Computed values

HSE06 gives TiW4 [I4/m] a density of states within about 0.2 eV of the Fermi energy of 0.486 states/eV per atom. r²SCAN+D3(BJ)-ATM+SOC gives Ca2Cu3ZnGa4 [P-4m2] a density of states within about 0.4 eV of the Fermi energy of 0.375 states/eV per atom. r²SCAN gives a neutral Rb-on-Ag antisite (Rb(Ag)) in FrRb2Ag3Sb2 [R-3m] (calculated in a cell of 32 atoms) an average displacement of first-nearest-neighbor atoms away from the defect site of 0.589 angstrom and a maximum host-atom displacement Δr_max of 0.600 angstrom. HSE06 predicts that Y substituting for Sr in BaSrMnO4 [I4mm] (1 in 4) has a calculated maximum gap around the Fermi energy of 0.735 eV, a calculated energy gap between occupied and unoccupied states of 0.000 eV, a cell spin magnetic moment of 1 μB and a maximum local spin moment of 3.398 μB. PBEsol+U gives a neutral K interstitial in KMnF4 [P21/c] (24-atom cell) a cell spin magnetic moment of 17 μB and a maximum local spin moment of 4.385 μB. HSE06 gives the CaSbO4(110) surface [P-1] (slab thickness = 11.4 Å) a surface formation energy of 0.8 J m⁻². r²SCAN predicts that Sc4Ru3Rh [Fmmm] has a lattice parameter a of 6.394 angstrom, a lattice constant b of 6.416 angstrom, a c-axis length of 12.79 angstrom, a calculated density of 7.418 g/cm³, a mean nearest-neighbor separation of 2.766 angstrom and an average distance from Rh to its 8 nearest neighbors of 2.781 angstrom. HSE06+D3(BJ) predicts that an isolated sheet of PbCdBr2I2 [C2/m] (thickness of 3 layers) has a calculated VBM–CBM gap of 3.5 eV. PBEsol gives the Sc5Ir4In(110) surface [P4/mmm] (slab thickness = 8.8 Å) an electron work function of 4.0 eV. WC gives V5Au [Cmmm] a density of states within about 0.2 eV of the Fermi energy of 0.954 states/eV per atom. v2-sregTM gives CrIr5 [Amm2] a density of states within about 0.4 eV of the Fermi energy of 0.932 states/eV per atom. MACE-MPA-0 (machine-learned potential) gives Nb substituting for In in InN [F-43m] (1 in 16) an energy of substitution of -1.1 eV. PBEsol predicts that the Rh2Co4Pt(11-20) surface [R3m] (slab thickness = 6.5 Å) has a density of states within about 0.2 eV of the Fermi energy of 1.319 states/eV per atom, a spin polarization near the Fermi level of -31.47 % and a maximum local spin moment of 1.977 μB. PBEsol gives Ti substituting for Ca (17-fold site) in CaSi3 [I4/mmm] (1 in 16) an energy of substitution of 1.2 eV. HISS predicts that B substituting for C in Mo5Ge3C [P63/mcm] (1 in 4) has a density of states within about 0.4 eV of the Fermi energy of 0.446 states/eV per atom. HSE06 predicts that the Rb3AuSn4(001) surface [Pmmn] (slab thickness = 13.1 Å) has a calculated smallest valence-to-conduction band gap at the same k-point of 0.565 eV. PET-MAD-S 1.6 (machine-learned potential) gives a neutral Sr-on-Sc antisite in Sr2ScZrO6 [P21/c] (40-atom cell, from the pure elements) a formation enthalpy of 5.2 eV. r²SCAN gives MgCd5Ga2 [Amm2] (remark: doubtful: the cell and its end members may not have kept one structure) an energy relative to the composition-weighted average of Mg3Ga and Cd3Ga in their Cmcm forms of -11.28 meV/atom. WC predicts that the Sc4AgZn(101) surface [P4/mmm] (slab thickness = 9.4 Å) has a density of states within about 0.2 eV of the Fermi energy of 1.584 states/eV per atom. LDA predicts that the neutral S vacancy (V(S)) (3-fold site) in InAlS2 [Pnma] (relative to the pure elements, supercell of 32 atoms) has a formation enthalpy of 3.8 eV. PBEsol predicts that Ru substituting for W in WAs2 [C2/m] (1 in 12) has an energy of substitution of -0.1 eV. PET-OMAD-S (machine-learned potential) gives ScAg5O9 [P1] (dopants on mutually distant sites) an energy of the pair relative to the two isolated defects of -0.178 eV. r²SCAN gives the Zr4N5(100) surface [I4/m] (slab thickness = 3.6 Å) (remark: doubtful) an electron work function of 2.1 eV. HSEsol gives the silver aluminium diselenide(101) surface [P4_2/m] (slab thickness = 4.3 Å) (remark: doubtful: it includes the strain energy of another functional's geometry) a surface formation energy of 0.4 J m⁻². LDA gives the TiTaIr2(110) surface [P4/mmm] (slab thickness = 8.2 Å) (remark: doubtful: it includes the strain energy of another functional's geometry) a surface formation energy of 2.9 J m⁻². HSE06 predicts that the Ir3ZnGa2(110) surface [P4/mmm] (slab thickness = 8.5 Å) (remark: doubtful: it includes the strain energy of another functional's geometry) has a surface formation energy of 2.0 J m⁻². PBEsol predicts that DyWB4 [Pbam] has a calculated VBM–CBM gap of 0.0 eV. In the lab, Cu2NiGeS4 (I-4) shows a band gap of 1.8 eV (film). r²SCAN gives Cu2NiGeS4 [Fmm2] a calculated VBM–CBM gap of 0.0 eV. r²SCAN predicts that the neutral Sc vacancy (V(Sc)) (next to 2 C and 4 N) in Sc5CN4 [I4/m] (calculated in a cell of 30 atoms) has a density of states within about 0.4 eV of the Fermi energy of 0.395 states/eV per atom. r²SCAN gives the neutral Ni vacancy (V(Ni)) (site 2 of 3) in La2Ni3P4 [P-4m2] (calculated in a cell of 36 atoms) a density of states within about 0.4 eV of the Fermi energy of 0.404 states/eV per atom. HSE06 gives In2AlPBi2 [I-4m2] a calculated VBM–CBM gap of 0.0 eV. HSE06 gives Lu substituting for Ba in cubic BaF2 [Fm-3m] (1 in 8) (remark: doubtful: it includes the strain energy of another functional's geometry) an energy of substitution of 1.8 eV.